Q: What does PBEsol give for Na₂AgPO₄ (I4̄2m)?
A: The min. optical phonon freq. at Γ (imag. as negative) is 57.78 cm-1, the relative permittivity εr (electronic contribution, averaged over directions) is 2.957, the isotropically averaged refractive index n(λ → ∞) is 1.720 and the ne − no is -0.146.

Q: What does PBEsol+DMFT give for Ta₄Cr₃C₇ (R3)?
A: The highest long-lived on-site d-electron moment in the paramagnetic (PM) phase is 1.743 μ_B and the max. instantaneous d moment is 2.478 μ_B.

Q: What does r2SCAN give for Zr substituting for Sc in ScNb2Al (P4/mmm) (1 in 8)?
A: The substitution energy is -0.09 eV.

Task: estimate the OFR2 result for substitutional Nb on the Ta site in Ta₂Pt₉Al (P4/mmm) (1 in 4) (remark: doubtful: it includes the strain energy of another functional's geometry).
Answer: substitution energy 0.15 eV

Task: estimate the MACE-MPA-0 (machine-learned potential) result for V5Al (Cmmm).
Answer: G_Hill 55.74 GPa, aggregate Young's modulus Y (VRH) 149.5 GPa, νH 0.341, longitudinal sound velocity vl (polycrystalline) 6.338 km s⁻¹, isotropic aggregate VS 3.113 km s⁻¹ and Debye temperature derived from elastic moduli 436.5 K

Task: estimate the PBEsol result for substitutional W on the Ga site in indium gallium zinc oxide (R3m) (1 in 4) (remark: doubtful: the moment doesn't fit the electron count, so bands are partly filled on this k-mesh).
Answer: calculated largest eigenvalue gap in the neighborhood of the Fermi level 1.167 eV and calculated HOMO-LUMO energy gap ΔEHL 0.000 eV
Experimentally, undoped InGaZnO4 (R-3m) has a band gap of 3.27 eV (powder, optical gap).

Q: What does LDA give for Ca₂AlF₈ (C2/m)?
A: The atomic volume is 12.1 Å^3/atom.

Q: What does r2SCAN give for the (110) YSc₄ surface (I4/m) (20.7 Å film)?
A: The surface energy is 1.31 J m⁻².

Task: estimate the vdW-DF-C09 result for a sheet of CaOCl (C2/m) (3 layers).
Answer: cleavage energy 0.35 J m⁻²

Task: estimate the HSE06+BSE result for CaH4O2BrCl (Cm).
Answer: median photon energy hν for optical transitions 7.935 eV

Q: What does PBEsol give for a (10-10) film of Ti3Pd3Ge2Si (about 11 Å thick (on the ordered crystal's own axes), with Ta for the outermost Ge)?
A: The electronic DOS in a window of about ±0.2 eV centered on the Fermi energy is 1.056 states/eV per atom.

Q: What does N12 give for a (001) film of LaPd4Sn6 (about 10 Å thick (on the ordered crystal's own axes), with Pb for the outermost Sn)?
A: The workfunction is 3.67 eV.

Task: estimate the r2SCAN+D3(BJ) result for the (10-10) surface of Sc3ZnGa3Ge2 (P-62m) (17.6 Å film).
Answer: surface energy 1.30 J m⁻²

Task: estimate the r2SCAN result for Nb₁₄VSn (P4/mmm).
Answer: electronic DOS in a window of about ±0.4 eV centered on the Fermi energy 1.108 states/eV per atom

Task: estimate the PBEsol result for PbSbO₂I (Cmcm).
Answer: relative permittivity εr (electronic contribution, averaged over directions) 7.267 and isotropically averaged refractive index n(λ → ∞) 2.696

Q: What does HSE06 give for the (110) Ca₅Pd₄Ag surface (P4/mmm) (5.0 Å film)?
A: The calculated bandgap energy is 0.00 eV.

Task: estimate the r2SCAN+D3(BJ) result for substitutional Gd on the Ta site in 2Ha-tantalum(IV) selenide (1 in 8).
Answer: electronic DOS in a window of about ±0.4 eV centered on the Fermi energy 0.435 states/eV per atom, spin polarisation in the vicinity of the Fermi level 3.42 %, net spin magnetization integrated over the cell 7.008 μ_B and largest local spin magnetic moment μ_spin 6.782 μ_B

Task: estimate the SOGGA result for substitutional Bi on the Mo site in HfMoO₄ (I4₁/amd) (1 in 4).
Answer: net spin magnetization integrated over the cell 5 μ_B and largest local spin magnetic moment μ_spin 1.501 μ_B

Task: estimate the HSE06+D3(BJ) result for Ga₂SeS (Cm).
Answer: calculated bandgap energy 1.90 eV

Q: What does r2SCAN give for LiCo2IO6 (R3) (remark: doubtful: it includes the strain energy of another functional's geometry)?
A: The formation energy from the elements is -1.06 eV atom⁻¹.

Q: What does r2SCAN+rVV10 give for substitutional Fe on the Sc site in thortveitite (scandium pyrosilicate) (1 in 8)?
A: The calculated largest eigenvalue gap in the neighborhood of the Fermi level is 2.360 eV and the calculated HOMO-LUMO energy gap ΔEHL is 2.360 eV.

Q: What does vdW-DF3-opt1 give for the (110) MgRh₂Al surface (P4/mmm) (10.6 Å film)?
A: The workfunction is 4.63 eV.

Q: What does HSE06 give for neutral antisite Hg on the Zn sublattice in CdHgZn₂S₄ (P4̄2m) (32-atom cell)?
A: The calculated largest eigenvalue gap in the neighborhood of the Fermi level is 1.876 eV and the calculated HOMO-LUMO energy gap ΔEHL is 1.876 eV.

Q: What does HISS give for a neutral Ag monovacancy in Au₂AgTe₄ (C2/c) (28-atom cell)?
A: The electronic DOS in a window of about ±0.4 eV centered on the Fermi energy is 0.379 states/eV per atom.

Task: estimate the LDA result for a neutral As monovacancy (9-fold site) in K₃NaCu₂As₂ (Pm) (32-atom cell) (remark: doubtful).
Answer: net spin magnetization integrated over the cell 0.500 μ_B and largest local spin magnetic moment μ_spin 0.115 μ_B

Q: What does HSE06 give for substitutional Zn on the In site in K₂TlInO₄ (P2/m) (1 in 4)?
A: The substitution energy is 3.18 eV.

Task: estimate the rev-vdW-DF2 result for BiSbSSe₂ (Cm).
Answer: atomic volume 27.2 Å^3/atom

Task: estimate the PBEsol result for a neutral Cr monovacancy (site 1 of 3) in V₄Cr₃Ga (P4/mmm) (32-atom cell, from the pure elements).
Answer: defect formation enthalpy ΔHf 2.81 eV

Q: What does PBEsol give for Ag₂CuAl₂ (R3m)?
A: The c33 is 204.8 GPa, the c44 is 43.40 GPa, the νH is 0.325, the longitudinal sound velocity vl (polycrystalline) is 4.882 km s⁻¹, the isotropic aggregate VS is 2.487 km s⁻¹ and the Debye temperature derived from elastic moduli is 334.2 K.

Task: estimate the HSE06 result for substitutional Au on the Si site in barium silicide (P6/mmm) (6.25% Au).
Answer: electronic DOS in a window of about ±0.4 eV centered on the Fermi energy 0.405 states/eV per atom

Task: estimate the HSE06 result for a neutral Te monovacancy (site 4 of 6) in MgCd₂Zn₃Te₆ (Pm) (24-atom cell).
Answer: calculated largest eigenvalue gap in the neighborhood of the Fermi level 1.738 eV and calculated HOMO-LUMO energy gap ΔEHL 1.738 eV

Task: estimate the HSE06 result for the (101̄1) In₆Al₇ surface (R3̄m) (14.3 Å film) (remark: doubtful: it includes the strain energy of another functional's geometry).
Answer: surface energy 0.62 J m⁻²